PBEsol run on germanium dioxide (space group #12), +0.5% uniaxial strain along [001] finished: electron effective mass = 0.54 m_0
SOGGA run on mercury sulfide (space group #160), on the lattice of CdS finished: bulk elastic modulus = 70 GPa [expt.: unstrained HgS (cinnabar, P3121): bulk modulus 19.4 GPa (powder, compressibility data)]
r2SCAN run on TlInCdGeTe4 (space group I222), on the lattice of TlInCdGeSe4 finished: density of states within about 0.2 eV of the Fermi energy = 0.108 states/eV per atom
LDA run on Sc2GeTe (space group P-3m1) finished: calculated Eg = 0.00 eV